Calculated properties

Task: estimate the HSE06 result for K₂TiB₂O₆ (space group R3̄m).
Answer: computed minimum direct band gap 3.63 eV

Q: What does HSE06 give for Y₂LuO₄Br (space group P4/mmm)?
A: The computed minimum direct band gap is 3.27 eV, the D_calc is 6.05 g/cm3 and the ΔE vs. competing phases is 174 meV/atom.

Task: estimate the r2SCAN+U result for ZnMn3Fe2O8 (space group Imm2).
Answer: computed minimum direct band gap 0.97 eV

Q: What does r2SCAN give for RuFeLiO₄ (space group Imma)?
A: The computed minimum direct band gap is 0.60 eV.

Q: What does HSE06 give for VTiF₆ (space group Fm3̄m)?
A: The computed minimum direct band gap is 1.81 eV and the D_calc is 2.93 g/cm3.

Task: estimate the HSE06 result for TlCl₂ (space group I4̄2m).
Answer: computed minimum direct band gap 3.45 eV

Task: estimate the HSE06 result for Cu2PtCl6 (space group C2/m).
Answer: computed minimum direct band gap 1.37 eV

Measurements on WTaRbO6 (Fd-3m) find a band gap of 3.8 eV (powder).
Q: What does HSE06 give for WTaRbO₆ (space group Imma)?
A: The computed minimum direct band gap is 4.36 eV.

Task: estimate the HSE06 result for BiBaCsO₄ (space group I4mm).
Answer: computed minimum direct band gap 2.83 eV

Task: estimate the r2SCAN+rVV10 result for Mn₂IBr₂F (space group Cm).
Answer: computed minimum direct band gap 1.89 eV

Q: What does HSE06 give for KCsSe (space group Pnma)?
A: The computed minimum direct band gap is 3.19 eV.

Task: estimate the HSE06 result for PaScPb₂O₆ (space group R3).
Answer: computed minimum direct band gap 3.82 eV

As measured, BiOCl (P4/nmm) has a smallest direct gap of 3.5 eV (298 K, optical absorption).
Q: What does r2SCAN+D4 give for matlockite-type BiOCl?
A: The computed minimum direct band gap is 3.46 eV.

Q: What does HSE06 give for HfZr2Rh3Bi3 (space group Imm2)?
A: The computed minimum direct band gap is 1.46 eV.

Q: What does PBE give for V₅Li₂F₁₂ (space group P312)?
A: The computed minimum direct band gap is 0.79 eV.

Q: What does HSE06 give for Pt₂HgI₆ (space group C2/c)?
A: The computed minimum direct band gap is 2.04 eV.

Q: What does r2SCAN+U give for FeNa₂TeO₆ (space group C2)?
A: The computed minimum direct band gap is 0.49 eV.

As measured, RuSbTe (P21/c) has a band gap of 0.5 eV.
Task: estimate the r2SCAN result for arsenopyrite-type RuSbTe.
Answer: computed minimum direct band gap 0.87 eV

Q: What does r2SCAN+U+rVV10 give for K3Fe2Br2Cl7 (space group C2)?
A: The computed minimum direct band gap is 2.08 eV.

Q: What does PBE0 give for Zr₃Ba₂F₁₆ (space group P1̄)?
A: The computed minimum direct band gap is 9.10 eV, the D_calc is 3.25 g/cm3 and the ΔE vs. competing phases is 19 meV/atom.

Task: estimate the HSE06 result for ordered BeBr₀.₅Cl₁.₅ (space group P2₁).
Answer: computed minimum direct band gap 7.31 eV, D_calc 2.07 g/cm3 and ΔE vs. competing phases 13 meV/atom

Task: estimate the PBE result for TaO₅As (space group P4/n).
Answer: computed minimum direct band gap 3.74 eV

Task: estimate the r2SCAN+U result for FeMnBiSrO₆ (space group R3).
Answer: computed minimum direct band gap 1.74 eV

Q: What does PBE give for Be₅O₂N₂ (space group P4̄m2)?
A: The computed minimum direct band gap is 4.00 eV.

Task: estimate the r2SCAN+D4 result for Si₂OF₆ (space group C2/m).
Answer: computed minimum direct band gap 8.32 eV

Task: estimate the r2SCANh result for MnKO₂ (space group C2/m).
Answer: computed minimum direct band gap 3.46 eV and D_calc 4.04 g/cm3

In experiments on HfPbO3 (perovskite, Pbam), the band gap is 3.4 eV (optical measurement).
Q: What does r2SCAN give for cubic HfPbO₃?
A: The computed minimum direct band gap is 2.91 eV.

Task: estimate the r2SCAN+U result for NiB₂O₄ (space group C2/c).
Answer: computed minimum direct band gap 4.05 eV

Q: What does r2SCAN+rVV10 give for MnAgF₃ (space group Pnma)?
A: The computed minimum direct band gap is 1.00 eV.

Task: estimate the r2SCAN result for Ta₂Hf₂O₉ (space group P2₁/c).
Answer: computed minimum direct band gap 3.40 eV

Q: What does r2SCAN+U+rVV10 give for PdFeOCl₃ (space group Pm)?
A: The computed minimum direct band gap is 0.90 eV.

Task: estimate the HSE06 result for BiCaLi (space group P4/nmm).
Answer: computed minimum direct band gap 1.37 eV